Computed values

When orthorhombic In₅La₄Se₁₃ (No. 55) (cell parameters taken from La₄In₅S₁₃) is calculated with hybrid DFT (HSE06), the computed Eg is 0.00 eV.
We ran DFT (r2SCAN) on hexagonal BiLiBa (No. 194) and found that its computed direct gap Eg,dir is 1.077 eV.
We ran rev-vdW-DF2 on W2MoSe6 (P-6m2) (at 1.5 GPa) and found that its electron band mass is 0.52 m_e.
We ran DSH on rhombohedral CaRb₂Se₂O₈ (No. 166) and found that its computed direct gap Eg,dir is 8.605 eV.
When NaHg (Cmcm) (at 1 GPa) is calculated with DFT (r2SCAN), the density of states N(E) averaged over approximately EF ± 0.4 eV is 0.361 states/eV per atom.
We ran DFT (r2SCAN) on KCaSbBr2Cl4 (C2) (remark: doubtful) and found that its directional harmonic mean hole mass ⟨1/mh*⟩⁻¹ is 2.590 m_e.
We ran rev-vdW-DF2 on hexagonal ReMoTe₄ (No. 187) and found that its formation energy is -0.01 eV atom⁻¹.
We ran rMGGAC on rhombohedral ReRbF₆ (No. 166) (remark: doubtful: the average over energy may be far from the value at the Fermi level itself, and can even change the other way) and found that its density of states N(E) averaged over approximately EF ± 0.2 eV is 0.679 states/eV per atom.
When monoclinic C₁₀H₄Br₂N₄S₄ (No. 14) (under 3 GPa) is calculated with HISS, the computed direct gap Eg,dir is 2.000 eV and the directional harmonic mean hole mass ⟨1/mh*⟩⁻¹ is 1.006 m_e.
We ran HSE12 on Ag8Ni (I4/mmm) (+3% biaxial strain in the (001) plane) and found that its atomic volume is 17.1 Å^3/atom.
When orthorhombic Nb₂CaKO₆ (No. 65) ([010], [001] shear strain component = +4.5%) is calculated with optB88-vdW, the density of states N(E) averaged over approximately EF ± 0.2 eV is 0.181 states/eV per atom.
When CdSc2CSn (P4/mmm) is calculated with WC, the atomic volume is 18.1 Å^3/atom.
When tetragonal ordered ScAs₀.₅Sb₀.₅ (No. 123) is calculated with MACE-MPA-0 (machine-learned potential), the shear modulus (VRH average) is 45.56 GPa, the E_Hill is 112.8 GPa, the total-energy difference E − E_P63/mmc is 63.79 meV atom⁻¹, the Poisson's ratio (Hill) is 0.238, the longitudinal acoustic velocity (polycrystalline average) is 5.088 km/s and the polycrystalline shear wave velocity is 2.984 km/s.
We ran DFT (r2SCAN) on Zn8Si (I4/mmm) and found that its theoretical density is 6.999 g/cm3, its mean NN distance is 2.724 Å, its lattice constant a is 8.251 Å, its lattice parameter c is 3.842 Å and its average distance from the Zn site to its 12 nearest neighbors is 2.738 Å.
When monoclinic PtCs₄O₄ (No. 12) (-3% isotropic strain within the (001) plane) is calculated with DFT (r2SCAN), the longest O–neighbour distance in the first coordination sphere is 1.943 Å and the lattice strain Δd/d0 of the (001) planes is 2.023 %.
We ran DFT (r2SCAN) on CdHg3Mg4S2Se6 (Cm) and found that its electron band mass is 0.11 m_e.
We ran DFT (r2SCAN) on monoclinic ordered LiSn₁.₅Si₀.₅Te₃ (No. 12) and found that its formation energy is -0.37 eV atom⁻¹.
We ran hybrid DFT (HSE06) on W4NiGaS8 (F-43m) and found that its computed Eg is 0.00 eV.
We ran PET-OMat-S (machine-learned potential) on orthorhombic Ga₂Al₂Cr₃ (No. 65) and found that its incompressibility is 138 GPa.
We ran DFT (PBEsol) on rhombohedral Mo₅Ta₂ (No. 166) and found that its min. optical phonon freq. at Γ (imag. as negative) is 146.3 cm^-1.
When cubic NbAlBa₂O₆ (No. 225) (+2% isotropic strain within the (111) plane) is calculated with hybrid DFT (HSE06), the atomic volume is 12.9 Å^3/atom.
When hexagonal Mo₂Ta (No. 194) is calculated with AM05, the density of states N(E) averaged over approximately EF ± 0.4 eV is 0.973 states/eV per atom.
We ran DFT (PBEsol) on tetragonal Ag₅HCl₄ (No. 139) (cell parameters taken from Na₅HCl₄) and found that its mean NN distance is 2.388 Å and its average distance from the Ag site to its 6 nearest neighbors is 2.762 Å.
We ran DFT (PBEsol) on hcp Mg (P63/mmc) and found that its atomic volume is 22.4 Å^3/atom. As measured, Mg (P63/mmc) has a volume of 23.79 Å³/atom (diffraction).